Computed values

Q: What does PBE give for MnCl₂ (manganous chloride) [P-1, no. 2]?
A: The E_f is -1.09 eV per atom.
In experiments on MnCl2 (scacchite, R-3m), the formation enthalpy is -1.663 eV/atom (298.15 K).

Task: estimate the r2SCAN+rVV10 result for As2O3 [Fdd2].
Answer: calculated electronic band gap 4.14 eV
As measured, As2O3 (phase not stated) has a band gap of 4.0 eV.

Q: What does PBE give for ThCr2Si2-type CeIr₂Si₂?
A: The magnetization M is 0.11 μ_B/atom.

Task: estimate the r2SCAN+U+rVV10 result for K₂AgFeCl₆ [P2₁/c, no. 14].
Answer: volumetric mass density 3.09 g/cc and E_compound − E_competing phases -21 meV/atom

Q: What does r2SCAN0 give for Cs₂NaAl₃F₁₂ [P4₃32, no. 212]?
A: The volume per atom is 14.1 Å³/atom.
Measurements on Cs2NaAl3F12 (R-3m) find a volume of 14.44 Å³/atom (diffraction).

Q: What does r2SCAN+U give for Rb₂MnF₅ [P4/mmm, no. 123]?
A: The maximum local magnetic moment is 3.29 μ_B, the magnetization is 0.00 T and the min(E_non-FM) − EFM is -43 meV per magnetic atom.
In the lab, it shows an ordered moment of 3.3 μB (for Mn, give or take 0.1, by neutron diffraction, on a powder).

Task: estimate the evGW0 result for RuSi₄P₄ [P1, no. 1].
Answer: calculated electronic band gap 1.94 eV
In experiments on it, the band gap is 1.9 eV (powder, diffuse reflectance).

Q: What does r2SCAN give for NaGdHg₂O₄ [C2/c, no. 15]?
A: The E_f is -1.72 eV per atom.

Q: What does PBEsol+DMFT at 600 K with a fixed double counting, paramagnetic give for Mn3Fe3Si2P [P-62m] (double counting: fixed, kelvin: 600)?
A: The PM-state E_gap (DMFT) is 0.0 eV, the DMFT long-time local moment along one axis in the paramagnetic state, maximum over sites is 2.7 μ_B and the maximum root-mean-square z component of the instantaneous local moment in DMFT is 3.08 μ_B.

Q: What does r2SCAN+rVV10 give for RbAuCl₃ [C2/m, no. 12]?
A: The volumetric mass density is 4.49 g/cc, the E_compound − E_competing phases is 25 meV/atom and the cohesive energy Ec is 2.95 eV per atom.

Q: What does r2SCAN give for V4W3Re5 [P4/mmm]?
A: The volumetric mass density is 16.16 g/cc, the E_compound − E_competing phases is 18 meV/atom, the cohesive energy Ec is 6.97 eV per atom and the electronic DOS g(EF) is 0.41 per eV per atom.

Task: estimate the r2SCAN result for Ba₂Mn₂SnP₄ [P-4m2, no. 115].
Answer: calculated Eg (direct) 0.37 eV

Task: estimate the PBEsol+DMFT at 600 K with a fixed double counting result for CrFe₂Ge₃ [Cmmm, no. 65] (double counting: fixed, kelvin: 600).
Answer: spectral weight on magnetic ions normalised to the total at the poorer edge of the DMFT energy gap, assigned 0 if there is no gap or a broad band sets it 0.0 %

Q: What does r2SCAN give for LuMg₂TaN₄ [P2/c, no. 13]?
A: The magnetization M is 0.00 μ_B/atom.

Q: What does r2SCAN give for Heusler Co₂MnSn?
A: The volumetric mass density is 9.19 g/cc, the cohesive energy Ec is 4.12 eV per atom and the electronic DOS g(EF) is 0.385 per eV per atom.

Q: What does r2SCAN+U give for Mo₂Si₄O₇(PO₄)₄ [P-1, no. 2]?
A: The maximum local magnetic moment is 0.44 μ_B, the magnetization is 0.00 T and the min(E_non-FM) − EFM is -2 meV per magnetic atom.